Simulation summary

## Zr2Ti2Te3Se4S [Pm]
DFT-LDA results
remark: doubtful: it includes the strain energy of another functional's geometry
heat of formation: -1.14 eV/atom

## Mg2C3 [Pnnm], (100) surface, 15.8 Å film
DFT-LDA results
CBM depth below vacuum: 3.44 eV

## GeNb$_{3}$Si$_{2}$Zr$_{3}$ [P$\bar{6}$2m]
r2SCAN meta-GGA results
mean atomic volume: 18.4 Å³/atom

## Ca2Pd4SnGe3 [P-4m2], As substituting for Ge (4-fold site), 1 in 12
DFT (PBEsol) results
density of states N(E) averaged over approximately E$_{F}$ ± 0.4 eV: 0.490 states/eV per atom

## Al$_{2}$SiTe(110) surface [I$\bar{4}$2d], t$_{film}$ = 10.5 Å
PET-OMAD-S (machine-learned potential) results
γ$_{surf}$: 0.71 J/m^2

## LaO$_{6}$RuSb(11$\bar{2}$0) surface [P312], t$_{film}$ = 5.3 Å
N12 results
calculated VBM–CBM gap: 0.15 eV

## Al$_{2}$CuMo$_{5}$ [P$\bar{4}$m2], neutral Al monovacancy, supercell size: 32 atoms
HSE06 hybrid DFT results
density of states N(E) averaged over approximately E$_{F}$ ± 0.4 eV: 0.451 states/eV per atom

## CoSb$_{2}$Y(101) surface [P4/nmm], t$_{film}$ = 7.8 Å
DFT (PBEsol) results
magnetic moment per atom: 0.08 μ_B/atom

## AuIn [P63/mmc], Hg substituting for In, 1 in 16
r2SCAN+SOC results
remark: doubtful: it includes the strain energy of another functional's geometry
energy of substitution: 0.54 eV

## GaMg$_{2}$(10$\bar{1}$0) surface [P$\bar{6}$2m], t$_{film}$ = 13.4 Å
HSE06 hybrid DFT results
calculated VBM–CBM gap: 0.00 eV

## AuCuInPt(100) surface [I$\bar{4}$m2], t$_{film}$ = 4.0 Å
PET-OMat-S (machine-learned potential) results
γ$_{surf}$: 0.92 J/m^2

## AsFrLi$_{2}$, (010) film, ca. 14 Å thick, in the ordered crystal's own setting, outermost Li sites occupied by Na
HSEsol results
CBM depth below vacuum: 1.49 eV

## PbS$_{2}$SeSn$_{2}$(110) surface [Cmc2$_{1}$], t$_{film}$ = 11.3 Å
HSE06 hybrid DFT results
remark: doubtful: the cell's symmetry or starting geometry may have kept it from a lower structure
vertical distance between the film's topmost and bottommost nuclei: 10.45 Å

## NTi$_{2}$Zn, (10-10) film, ~13 Å thick
DFT (PBEsol) results
density of states N(E) averaged over approximately E$_{F}$ ± 0.2 eV: 0.680 states/eV per atom

## Z phase (CrNNb), Al replacing Cr, 1-in-8 replacement
DFT (PBEsol) results
density of states N(E) averaged over approximately E$_{F}$ ± 0.4 eV: 0.440 states/eV per atom

## Re$_{2}$S$_{3}$Te [P$\bar{1}$], Cl replacing S (site 2 of 3), 1-in-18 replacement
HSE06+D3(BJ) results
remark: doubtful: it includes the strain energy of another functional's geometry
energy of substitution: 1.88 eV

## O$_{7}$TaY$_{3}$ [Cmcm], Sr replacing Y (8-fold site), 1-in-12 replacement
DFT (PBEsol) results
remark: doubtful: the moment doesn't fit the electron count, so bands are partly filled on this k-mesh
total magnetization of the cell: 0.689 Bohr magnetons
largest on-site spin moment: 0.117 Bohr magnetons

## Ge$_{3}$LaNi(100) surface [I4mm], t$_{film}$ = 6.6 Å
r2SCAN meta-GGA results
WF: 3.92 eV

## Al$_{3}$InP$_{3}$Sb [R3m]
DFT (PBEsol) results
softest optical mode frequency at q = 0 (negative if unstable): 44.79 1/cm

## AgAuF$_{6}$ [R$\bar{3}$]
DFT (PBEsol) results
a-axis lattice constant: 5.680 Å
unit cell dimension c: 14.41 Å
measured: a = 5.284, c = 15.045 Å (299 K, synchrotron powder XRD)

## Cd$_{5}$PbS$_{2}$Se$_{4}$ [Cm], neutral H in an interstitial position, 36-atom host supercell, chemical potentials taken from the elemental phases
DFT (PBEsol) results
formation enthalpy: 1.11 eV

## Y4SnSbSeS [P2/m]
PET-OMat-S (machine-learned potential) results
mean atomic volume: 26.4 Å³/atom

## Nb$_{2}$PtRh$_{5}$ [Fmm2], near configuration
rev-vdW-DF2 results
remark: doubtful: it includes the strain energy of another functional's geometry
defect–defect interaction energy (negative if attractive): 0.079 eV

## trirutile nickel tantalate, C replacing Ni, 1-in-4 replacement
r2SCAN meta-GGA results
total magnetization of the cell: 6 Bohr magnetons
largest on-site spin moment: 1.708 Bohr magnetons

## SbSc$_{5}$Si$_{2}$ [Fmmm], neutral Si-on-Sb antisite defect, supercell size: 32 atoms
HISS results
density of states N(E) averaged over approximately E$_{F}$ ± 0.4 eV: 0.816 states/eV per atom

## Cs$_{2}$I$_{5}$Li$_{3}$ [C2/m]
PET-OMat-S (machine-learned potential) results
heat of formation: -1.46 eV/atom

## GaMgSc [P6$_{3}$/mmc]
DFT (PBEsol) results
density of states N(E) averaged over approximately E$_{F}$ ± 0.2 eV: 0.244 states/eV per atom
isotropic shear modulus μ (Hill approximation): 49.45 GPa
VRH Young's modulus: 119.9 GPa
c$_{11}$: 143.7 GPa
c$_{12}$: 50.63 GPa
c$_{13}$: 19.36 GPa

## Cu$_{3}$O$_{5}$Sr$_{2}$(100) surface [Cmmm], t$_{film}$ = 5.8 Å
r2SCAN meta-GGA results
WF: 3.85 eV

## As$_{2}$Ba$_{3}$In$_{2}$P$_{2}$ [Cm]
HSE06 hybrid DFT results
calculated VBM–CBM gap: 0.76 eV

## GeN$_{8}$Si$_{2}$Sn$_{3}$ [R3m], P replacing N (next to 2 Si and 2 Sn), 1-in-16 replacement
r2SCAN meta-GGA results
a-axis lattice constant: 6.106 Å
unit cell dimension c: 14.89 Å
⟨d⟩ from the doped site to its 4 NNs: 2.311 Å
ΔV$_{atom}$/V$_{atom}$: 5.373 %

## Ba2Ca2As2O [I4/mmm], Te substituting for As, 1 in 10
MACE-MPA-0 (machine-learned potential) results
energy of substitution: -0.45 eV

## Ga5PSb4 [Imm2]
r2SCAN meta-GGA results
hole eff. mass (directional harmonic avg.): 0.070 m₀